DFT results

In the lab, SmS (Fm-3m) shows a shear modulus of 36.5 GPa (NaCl type, polycrystal), a Young's modulus of 88.18 GPa (NaCl type, polycrystal), a Poisson's ratio of 0.208 (NaCl type, polycrystal), a C11 of 127 GPa (cubic) and a C12 of 12 GPa (cubic). We ran PBE0 on NaCl-type SmS (4f electrons treated as valence) and found that its shear modulus of a randomly oriented polycrystal is 35.8 GPa, its Young's modulus of a randomly oriented polycrystal is 86.7 GPa, its effective isotropic Poisson ratio is 0.211, its elastic stiffness constant C11 is 122 GPa, its elastic stiffness constant C12 is 13.9 GPa and its elastic stiffness constant C13 is 13.9 GPa. Experiment gives Bi2MnTe4 (R-3m) a volume of 31.69 Å³/atom (diffraction). When Bi2MnTe4 (space group R-3m) is calculated with SCAN, the volume per atom is 32.1 Å³ per atom. When bcc Cs is calculated with r2SCAN+rVV10, the net magnetization is 0.00 μB/atom. When rock-salt MnO (space group Fm-3m) is calculated with DFT-r2SCAN, the computed minimum direct band gap is 2.33 eV. We ran DFT-HSE06 on monoclinic NiWO₄ (remark: the highest of several in any direction) and found that its ωLO(Γ) is 923 cm^-1. In the lab, FeSO4·H2O (C2/c) shows a formation enthalpy of -1243.7 kJ/mol for FeSO4(H2O) (298 K). We ran HSEsol on szomolnokite (FeSO₄·H₂O) and found that its formation energy per atom is -1.49 eV per atom. When PbTaSe2 (P-6m2) is measured, the volume is 23.96 Å³/atom (diffraction). When PbTaSe₂ (space group P6̄m2) is calculated with rVV10, the volume per atom is 25.5 Å³ per atom. As measured, BaTm2ZnO5 (Pnma) has a volume of 13.57 Å³/atom (diffraction). When BaTm₂ZnO₅ (space group Pnma) is calculated with r2SCAN+D4, the volume per atom is 13.2 Å³ per atom. Measurements on Cu2ZnSnS4 (I-4) find a formation enthalpy of -467.6 kJ/mol. We ran vdW-DF3-opt2 on Cu₂ZnSnS₄ (space group I4̄) and found that its formation energy per atom is -0.50 eV per atom. Experiment gives Na2Ti6O13 (C2/m) a formation enthalpy of -3.12 eV/atom (powder, 298.15 K, hydrofluoric acid solution calorimetry). We ran revPBE on Na₂Ti₆O₁₃ (space group C2/m) and found that its formation energy per atom is -2.76 eV per atom. When cubic Gd₂O₃ is calculated with HSE06+D3, the site-resolved spin magnetic moment of Gd is 6.87 μB. Experiment gives Cd3P2 (P42/nmc) a formation enthalpy of -100.9 kJ/mol (298 K). We ran revTPSS on tetragonal Cd₃P₂ and found that its formation energy per atom is 0.01 eV per atom. Experimentally, CaS (Fm-3m) has a zone-centre TO phonon of 229 cm⁻¹. When oldhamite (CaS) is calculated with revTPSS, the TO phonon wavenumber at the Brillouin zone centre is 228 cm^-1. We ran PBE0 on Li₂EuGeS₄ (space group I4̄2m) and found that its volume per atom is 20.8 Å³ per atom. As measured, ZrPt (Pm-3m) has a volume of 18.13 Å³/atom (diffraction). We ran RPBE on ZrPt (space group Cmcm) and found that its volume per atom is 19.7 Å³ per atom. When BaZnOS (space group Cmcm) is calculated with revPBE, the formation energy per atom is -1.70 eV per atom. Measurements on CdMoTeO6 (P-421m) find a = 5.284 Å (tetragonal). We ran vdW-DF-cx on CdMoTeO₆ (space group P4̄2₁m) and found that its lattice parameter a is 5.276 angstrom and its unit cell dimension c is 8.998 angstrom. In experiments on PbVO3Cl (Pnma), a = 10.022, b = 5.288, c = 7.171 Å (single crystal, 153 K, single-crystal X-ray diffraction, on the paper's own axes). When PbVO₃Cl (space group Pnma) is calculated with HSEsol, the lattice parameter a is 10.130 angstrom, the unit cell dimension b is 5.214 angstrom and the unit cell dimension c is 7.136 angstrom. Experimentally, OsTe2 (Pa-3) has a = 6.382 Å (pyrite type). When pyrite-type OsTe₂ is calculated with LAK, the lattice parameter a is 6.525 angstrom. In the lab, BaSn2S5 (Pccn) shows a = 6.674, b = 10.607, c = 11.394 Å (293 K, diffraction, on the paper's own axes). We ran HSEsol on BaSn₂S₅ (space group Pccn) and found that its lattice parameter a is 6.634 angstrom, its unit cell dimension b is 10.581 angstrom and its unit cell dimension c is 11.348 angstrom. When BeTe (space group F4̄3m) is calculated with PBE0, the static k value is 7.9. We ran DFT-PBEsol on CsOH (space group Cmc2₁) and found that its computed minimum direct band gap is 3.92 eV. In experiments on ScAu (Pm-3m), the volume is 19.14 Å³/atom (diffraction). When CsCl-type ScAu is calculated with LAK, the volume per atom is 20.1 Å³ per atom. When CsCl (Pm-3m) is measured, the formation enthalpy is -443.1 kJ/mol (298.15 K, evaluated thermochemical data). When B2 CsCl is calculated with DFT-HSE06, the formation energy per atom is -2.05 eV per atom.